Ir4Bi4TeSe3 [R3, no. 146]; r2SCAN; me*: 0.48 m0
InAlS3 [R3c, no. 161]; PBEsol (remark: without LO-TO splitting); highest-frequency Γ mode without LO–TO splitting: 366 1/cm
MgSbS2Br [C2/m, no. 12]; PBEsol; mean atomic volume: 22.7 Å³/atom
Ge3Si5 [R3m, no. 160]; HISS+SOC; theoretical Eg: 1.17 eV
InGa2P2As [I-4m2, no. 119], at 1.5 GPa; r2SCAN; lowest ω_opt(Γ) (< 0 if imaginary): 73.34 1/cm; average κL at 300 K: 37.99 W/mK; lattice contribution to the thermal conductivity normal to the c axis at 300 K: 41.24 W/mK; average lattice thermal conductivity of the isotopically pure crystal at 300 K: 38.80 W/mK
PtZn3 [P63/mmc, no. 194]; HSE06; lowest ω_opt(Γ) (< 0 if imaginary): 69.39 1/cm
TaPd [P4/nmm, no. 129]; LDA; E_form: -0.38 eV per atom
Sn3TeSe5 [R3], +0.75% biaxial strain in the (0001) plane; LDA (remark: without LO-TO splitting); highest-frequency Γ mode without LO–TO splitting: 230 1/cm
Mn2NiPt9 [P-3m1, no. 164]; optB88-vdW (remark: doubtful: it includes the strain energy of another functional's geometry); E_form: -0.22 eV per atom
Li3BrICl [Cc, no. 9]; PBEsol; isotropic aggregate VS: 1.466 km s⁻¹; elastic-constant Debye temperature TD: 167.9 K
KAgC2 [P4/mmm, no. 123]; r2SCAN (remark: without LO-TO splitting); highest-frequency Γ mode without LO–TO splitting: 2014 1/cm; vs measured: highest zone-centre phonon 1963 cm⁻¹ (Raman)
C54 TiGe2 [Fddd, no. 70], [001] axis strained uniaxially by -0.5%; LDA; mean atomic volume: 15.1 Å³/atom; vs measured: unstrained TiGe2 (Fddd): volume 15.97 Å³/atom (diffraction)
Pb4SSe2Te [P4/mmm, no. 123], (001) in-plane biaxial strain of +1%, no out-of-plane cell relaxation; PBEsol (remark: without LO-TO splitting); highest-frequency Γ mode without LO–TO splitting: 182 1/cm
Si2GeSn [Cm, no. 8], [010] axis strained uniaxially by -0.5%; PET-OMAD-S (machine-learned potential); mean atomic volume: 24.8 Å³/atom
PdNiGe [P4/nmm, no. 129], [001] axis strained uniaxially by +0.5%; PBEsol; density of electronic states g(E) within roughly 0.2 eV on either side of the Fermi level: 0.170 states/eV per atom; polarization-averaged intraband plasma energy: 3.313 eV; Drude ħω_p (ab-plane component): 3.361 eV; intraband plasma frequency ωp (E ∥ c): 3.215 eV; orientation-averaged ρλ product: 27.97 10⁻¹⁶ Ω m²; basal-plane ρλ: 26.25 10⁻¹⁶ Ω m²
Ga2AlN2P [P3m1]; r2SCAN (remark: without LO-TO splitting); highest-frequency Γ mode without LO–TO splitting: 729 1/cm
Au2CdGeTe4 [I-42m, no. 121], constrained to the Au2CdSiTe4 lattice; HSE12s; density of electronic states g(E) within roughly 0.2 eV on either side of the Fermi level: 0.013 states/eV per atom
PdPtSe2 [Pmmm, no. 47]; PBEsol+DMFT; theoretical Eg: 0.00 eV
Mg2PbSiSb4 [I-4]; vdW-DF2; mean atomic volume: 36.6 Å³/atom
MgZr2Rh [P4mm], at 6 GPa; LDA; mean atomic volume: 17.8 Å³/atom
Al7P2As3Sb2 [R3m, no. 160], (10-10) biaxial strain, ε = +1.5%; PBE0-1/3; theoretical Eg^dir: 2.239 eV
Rh3Al2In [P4/mmm, no. 123]; r2SCAN; density of electronic states g(E) within roughly 0.2 eV on either side of the Fermi level: 0.281 states/eV per atom; polarization-averaged intraband plasma energy: 5.034 eV; Drude ħω_p (ab-plane component): 4.850 eV; intraband plasma frequency ωp (E ∥ c): 5.384 eV; orientation-averaged ρλ product: 15.38 10⁻¹⁶ Ω m²; basal-plane ρλ: 18.09 10⁻¹⁶ Ω m²
TaMoAuPt [Pmmm], on the lattice of TaMoRhPt; HSE06; lowest ω_opt(Γ) (< 0 if imaginary): 93.82 1/cm
CuAlCl4 [I-4, no. 82]; r2SCAN; mean atomic volume: 24.9 Å³/atom; vs measured: CuAlCl4 (Pna21): volume 25.06 Å³/atom (293 K, diffraction)